Calculated properties

PET-MAD-S 1.6 (machine-learned potential) run on Ga5N2AsSb2 in Cm finished: volume = 19.3 Å³/atom
HSE06+D3(BJ) run on Al2S3 in C2/m, -3% biaxial strain in the (001) plane finished: volume = 20.6 Å³/atom
hybrid DFT (HSE06) run on In3Ga2P4Sb in Cm finished: mean distance from In to its 4 nearest neighbours = 2.578 Å, mean distance from Ga to its 4 nearest neighbours = 2.480 Å
SevenNet-0 (machine-learned potential) run on scandium lead titanium oxide (Sc2PbTiO6) in R3 finished: volume = 12.8 Å³/atom
DFT (PBEsol) run on NbPd4 in I4/m finished: volume = 14.9 Å³/atom
optB88-vdW run on Sr2CuO3 in Immm, +2% biaxial strain in the (010) plane, other dimensions held finished: density of states within about 0.2 eV of the Fermi level = 0.126 states/eV per atom
r2SCAN+rVV10 run on antiperovskite Sr3PbO in Pm-3m finished: volume = 27.2 Å³/atom; vs lab value: volume 27.32 Å³/atom (diffraction)
hybrid DFT (HSE06) run on sodium lithium arsenide (NaLi2As) in R3m, lattice parameters set to NaLi2P values finished: computed smallest direct gap = 0.884 eV
PET-OMat-S (machine-learned potential) run on Mg2LaScMn4Al2 in C222 finished: shear modulus (Hill average) = 24.57 GPa, Young's modulus (Hill average) = 65.86 GPa, highest zone-centre vibration of the computed cell = 328.8 cm⁻¹, energy of mixing from MgLaMn2Al and MgScMn2Al in the I-4m2 structure = 18.23 meV/atom, Poisson's ratio (Hill average) = 0.340, longitudinal speed of sound in a polycrystal = 4.698 km/s
DD-r2SCANH run on strontium nitride fluoride in R-3m finished: computed band gap = 3.21 eV
rVV10 run on Ca3Tl3SeS2Cl3 in Cm, +1% uniaxial strain along [100] finished: volume = 28.7 Å³/atom
DFT (r2SCAN) run on magnesium indium aluminum selenide (MgInAlSe4) in I-4, (110) biaxial strain, ε = +0.5% finished: static dielectric constant = 8.2
vdW-DF3-opt2 run on HfCu3S4 in I-42m finished: volume = 19.1 Å³/atom
rSCAN run on YRh2Al2 in Fmmm finished: computed band gap = 0.00 eV
HISS run on ZnIn3AsTe4 in P1 finished: lowest optical phonon at the zone centre (negative if imaginary) = 58.20 cm⁻¹
DFT (LDA) run on lead tin sulfide (Pb2SnS3) in Immm, (010) biaxial strain, ε = +1% (remark: doubtful: the gap is so narrow that the bands may be crossed or inverted) finished: computed smallest direct gap = 0.022 eV
PET-MAD-S 1.6 (machine-learned potential) run on Ru3Ge2 in P-3m1 (remark: without LO-TO splitting) finished: highest zone-center phonon frequency = 275 cm-1
PBE0 run on shcherbinaite (vanadium(V) oxide), uniaxial strain ∥ [010]: +4.5% finished: computed band gap = 4.08 eV; vs lab value: unstrained V2O5 (layered bulk V2O5, Pmmn): optical gap 2.35 eV (optical measurement from earlier literature)
PBEsol+U run on barium gold oxide (BaAu2O2) in I4_1/amd finished: computed smallest direct gap = 1.551 eV
DFT (LDA) run on CsHSe in I4mm finished: mean electron effective mass = 0.36 m_e
r2SCAN+SOC run on Sn2Te in P63/mmc, on the lattice of Pt2Te finished: density of states within about 0.2 eV of the Fermi level = 0.434 states/eV per atom
DFT (PBEsol) run on PdSn2 intermetallic in Fm-3m finished: volume = 22.3 Å³/atom; vs lab value: PdSn2 (I41/acd): volume 21.37 Å³/atom (diffraction)
DFT (r2SCAN) run on Fe4Al3 intermetallic in I4/mmm, uniaxial strain ∥ [001]: +1.5% finished: computed band gap = 0.00 eV
hybrid DFT (HSE06) run on InPS3Se in P1, uniaxial strain ∥ [001]: +1.5% finished: computed band gap = 3.17 eV
hybrid DFT (HSE06) run on indium aluminum nitride (In2Al3N5) in R3m finished: computed band gap = 2.11 eV
hybrid DFT (HSE06) run on Ga7P3As3Sb in R3m finished: computed smallest direct gap = 0.605 eV
MACE-MPA-0+D3(BJ) (machine-learned potential) run on zirconium trisulfide in P2_1/m, uniaxial strain ∥ [100]: +2.25% finished: volume = 21.1 Å³/atom
HSEsol run on Pt2Al3 intermetallic in I4/mmm finished: computed band gap = 0.00 eV
DFT (LDA) run on Sc3Ga intermetallic in I4/mmm finished: volume = 19.4 Å³/atom
vdW-DF-cx run on calcium cadmium fluoride (Ca3CdF8) in Pm-3m finished: volume = 13.4 Å³/atom
hybrid DFT (HSE06) run on TiCr3 intermetallic in Immm finished: lowest optical phonon at the zone centre (negative if imaginary) = 200.1 cm⁻¹
N12-SX run on barium strontium fluoride (BaSrF4) in P4/mmm finished: computed band gap = 8.68 eV